{"formula": "NiAs-type NbS", "sg": "P63/mmc", "xc": "HISS", "atomic volume [Å³ per atom]": 15.2, "expt.": "volume = 15.42 Å³/atom (diffraction)"}